First-principles data

Calculations on tetragonal ordered Hf0.5Zr0.5S2 [P4/nbm] with HSE06@PBE yield a computed band gap of 1.84 eV. Calculations on cubic TlCl [F-43m] with DFT (LDA) yield a computed band gap of 2.76 eV. Measurements on TlCl (Pm-3m) find a band gap of 3.2 eV (single crystal, luminescence excitation spectra). Calculations on rhombohedral ZnSiN2 [R3m] (pressure: 6 GPa) with PBE+D3(BJ) yield a computed band gap of 0.84 eV. With HSE06@PBE, we obtain for orthorhombic NaAs [P2_12_12_1] (pressure: 3 GPa) a computed band gap of 1.18 eV. With HSE06@PBE, we obtain for tetragonal K2TeBr6 [P4/mnc] a computed band gap of 2.87 eV. As measured, K2TeBr6 (P21/c) has an optical gap of 2.17 eV (optical). Calculations on HfZr2TiO8 [Pm] (+1% uniaxial strain along [001]) with DFT (LDA) yield a computed band gap of 3.39 eV. Calculations on cubic GeTiO3 with GW (G0W0 from PBE) (remark: doubtful: the step to a band edge, which was taken from another method's bands, may not hold here) yield a computed band gap of 3.08 eV. Calculations on rhombohedral InGaO3 [R3c] (uniaxial [0001] strain of +3%) with PBE+D3 yield a computed band gap of 1.63 eV. Measurements on unstrained InGaO3 (β-Ga2O3 type, C2/m) find a band gap of 3.3 eV (approximate).